First-principles data

InAl2GaAsBi3 (Pm), under an applied pressure of 2 GPa
functional: SOGGA
V/N: 29.3 Å3/atom

InCu4Ca (F-43m)
functional: hybrid DFT (HSE06)
V/N: 16.1 Å3/atom

Pt3Rh2La (Cmmm)
functional: DFT (r2SCAN)
V/N: 18.1 Å3/atom

orthorhombic SnCd2O4
functional: OFR2
V/N: 12.7 Å3/atom
expt.: volume 12.51 Å³/atom (diffraction)

YSi2 (P6/mmm), +1.6% uniaxial strain along [0001]
functional: DFT (r2SCAN)
V/N: 19.3 Å3/atom
expt.: unstrained YSi2 (P6/mmm): volume 17.53 Å³/atom (diffraction)

AgTi (P-3m1), 2/2 SL
functional: PET-OMat-S (machine-learned potential)
V/N: 17.6 Å3/atom
expt.: AgTi (P4/mmm): volume 17.17 Å³/atom (diffraction)

Lu3ScC2F4 (Cm)
functional: PET-MAD-S 1.6 (machine-learned potential)
V/N: 14.4 Å3/atom

K2HfTeO6 (Fm-3m)
functional: LDA+U
V/N: 12.5 Å3/atom